Simulation summary

ZnCdCaS3 in P3m1 / HSE06@PBE / computed min. direct gap 2.463 eV
MgO in Fm-3m / PBE0 / computed min. direct gap 6.959 eV; vs experiment: band gap = 8.0 eV (rock-salt, approximate value)
2H-SiC in P6_3mc / SCAN / computed min. direct gap 4.486 eV; vs experiment: SiC (cubic, F-43m): smallest direct gap = 6.0 eV (300 K)
Au3RbO2 in P-3m1 / HSE06@PBE / computed min. direct gap 2.811 eV
ordered HfS0.5Se1.5 in P3m1, -2% biaxial strain in the (0001) plane / hybrid DFT (HSE06) / computed min. direct gap 1.926 eV; vs experiment: unstrained HfS0.5Se1.5 (alloy, P-3m1): band gap = 1.35 eV (300 K, optical absorption edge)
SnMgSe2 in R-3m / DFT (PBEsol) / computed min. direct gap 0.368 eV
TiSn2SiO8 in P-1, on the lattice of TiSn2GeO8 / BLYP / computed min. direct gap 1.956 eV
TiSrO3 in P6_3/mmc, +1.2% biaxial strain in the (0001) plane / DFT (PBE) / computed min. direct gap 1.730 eV; vs experiment: unstrained TiSrO3 (cubic perovskite): smallest direct gap = 3.75 eV (298 K, Gamma-Gamma)